Simulation summary

PET-MAD-S 1.6 (machine-learned potential) gives tetragonal MgIrLi2 in I4/mmm, no. 139 a formation energy of -0.14 eV atom⁻¹.
PET-OMat-S (machine-learned potential) predicts that tetragonal Co2Pd2Pt in I4mm, no. 107 has a bulk modulus of 185 GPa.
HSE gives AlO in Imm2 a calculated lowest direct band-gap energy E_dir of 3.347 eV and a hole conductivity effective mass (directional harmonic mean) of 1.301 m_e.
r²SCAN predicts that Sn3PbO8 in Immm has a density of 7.584 g/cm³, a mean NN distance of 2.073 angstrom, an a-axis lattice constant of 6.517 angstrom, a lattice parameter b of 6.805 angstrom, a unit-cell parameter c of 6.826 angstrom and an average of the 6 shortest interatomic distances from the Sn site of 2.074 angstrom.
OFR2 predicts that W3CoNi4 in P4/mmm (on the lattice of Fe3CoNi4) has a DOS near EF (about ±0.2 eV) of 0.931 states/eV per atom, a spin polarization near the Fermi level of -33.05 % and a largest local magnetic moment (spin contribution) of 1.593 μ_B.
HSE predicts that tetragonal CsRbBa2P2 in P-4m2, no. 115 has a formation energy of -0.65 eV atom⁻¹.
MS-B86bl predicts that monoclinic Ta4Co3Ir3Al6 in C2, no. 5 (remark: doubtful: it includes the strain energy of another functional's geometry) has a formation energy of -0.36 eV atom⁻¹.
r2SCAN0 gives CuAgC4N6 in Amm2 a calculated E_gap of 4.63 eV.
MS1 predicts that GdKS2 in R-3m has a largest local magnetic moment (spin contribution) of 6.837 μ_B.
GFN1-xTB (tight binding) predicts that monoclinic WMoSSe3 in Pm, no. 6 (-0.8% uniaxial deformation along [010]) (remark: doubtful: it relaxed to a cell whose proportions differ from the given one's by over 8%) has an average volume per atom of 18.6 Å³/atom.
GGA-PBEsol predicts that hexagonal Hf4PbC2Se in P-6m2, no. 187 has an average volume per atom of 16.5 Å³/atom.
r2SCAN+D3(BJ)-ATM+SOC predicts that triclinic C4H12Br6O4Ta2 in P-1, no. 2 (remark: doubtful) has a hole conductivity effective mass (directional harmonic mean) of 6.798 m_e.
rigid-ion Morse (force field) predicts that tetragonal SrCu2O2 in I4_1/amd, no. 141 (+1% biaxial strain parallel to (110)) (remark: doubtful: it relaxed to a cell whose proportions differ from the given one's by over 8%) has a strain energy per atom of 1.087 meV per atom and a direction-averaged in-plane stress σip (positive for tension) of 1.255 GPa.
HSE gives tetragonal Mg2CdZn2Se5 in I-4m2, no. 119 (+3.6% uniaxial deformation along [100]) a unit-cell parameter c of 28.84 angstrom, a density of 4.421 g/cm³, a mean NN distance of 2.540 angstrom, a shortest bond length from Mg to its first coordination sphere of 2.560 angstrom, a longest center-to-vertex distance in the Mg coordination polyhedron of 2.584 angstrom and a mean strain normal to the load axis of -1.165 %.
r²SCAN predicts that rhombohedral ordered Sn0.0625Ge0.875Si0.0625 in R3m, no. 160 has a formation energy of 0.03 eV atom⁻¹.
GGA-PBEsol predicts that ZrTiMoO6 in Cm has a total magnetic moment per atom of 0.21 μB per atom.
GGA-PBEsol predicts that tetragonal MoCr8 in I4/mmm, no. 139 has an average volume per atom of 11.7 Å³/atom.
LDA predicts that cubic SnTiCl6 in Fm-3m, no. 225 has a wavenumber of the lowest-lying optical phonon at the Brillouin zone centre (negative if imaginary) of -54.63 1/cm.
r²SCAN gives trigonal LaTiFe2Ge2 in P-3m1, no. 164 a density of 7.146 g/cm³, a mean NN distance of 2.523 angstrom, an a-axis lattice constant of 4.093 angstrom, a unit-cell parameter c of 7.107 angstrom and an average of the 7 shortest interatomic distances from the Fe site of 2.467 angstrom.
PET-OMAD-S (machine-learned potential) gives orthorhombic Nb3Mo2Ru in Cmmm, no. 65 a wavenumber of the lowest-lying optical phonon at the Brillouin zone centre (negative if imaginary) of 128.6 1/cm.
GGA-PBEsol gives tetragonal Hf2ZrNi4P4 in I-42m, no. 121 an average volume per atom of 14.5 Å³/atom.
r²SCAN predicts that corundum-type V2O3 in R-3c has an average volume per atom of 10.1 Å³/atom. Experimentally, it has a volume of 9.88 Å³/atom (diffraction).
r²SCAN gives tetragonal MnAuZn6 in P4/mmm, no. 123 (spins antiparallel between neighbouring (100) planes) a DOS near EF (about ±0.4 eV) of 0.362 states/eV per atom and a largest local magnetic moment (spin contribution) of 3.469 μ_B.
GGA-PBEsol gives an isolated sheet of ordered SnSe0.5Te0.5 a hole conductivity effective mass (directional harmonic mean) of 0.083 m_e.
GGA-PBEsol predicts that orthorhombic Zr3W3Ir2 in Pmm2, no. 25 (remark: without LO-TO splitting) has a highest phonon wavenumber at q = 0 (without LO–TO splitting) of 310 1/cm.
GGA-PBEsol predicts that rhombohedral NaAlS2 in R3m, no. 160 (remark: without LO-TO splitting) has a highest phonon wavenumber at q = 0 (without LO–TO splitting) of 443 1/cm.
r²SCAN gives orthorhombic bismuth selenide (+1.5% uniaxial deformation along [010]) a hole conductivity effective mass (directional harmonic mean) of 0.549 m_e, a strain energy per atom of 1.208 meV per atom and a uniaxial normal stress (compression negative) of 0.878 GPa. In experiments on unstrained Bi2Se3 (R-3m), the hole mass is 0.25 m_e (density-of-states, from transport).
WC gives Y3Ge7 in Cmmm a calculated E_gap of 0.00 eV.
r²SCAN predicts that trigonal Ti9Al3C2N in P-3m1, no. 164 (-2.4% biaxial strain parallel to (10-10)) has an average volume per atom of 13.9 Å³/atom.
r²SCAN gives orthorhombic MnCu3Te2Se2 in Cmm2, no. 35 (remark: without LO-TO splitting) a highest phonon wavenumber at q = 0 (without LO–TO splitting) of 263 1/cm.
HSE12 predicts that pyrite-type SiN2 (uniaxial [001] strain of +2.4%, laterally clamped) has a calculated lowest direct band-gap energy E_dir of 7.681 eV.
PET-OMat-S (machine-learned potential) predicts that trigonal Zn6STe5 in P3m1, no. 156 (+1.5% biaxial strain parallel to (10-10)) has a strain energy per atom of 3.218 meV per atom and a direction-averaged in-plane stress σip (positive for tension) of 1.232 GPa.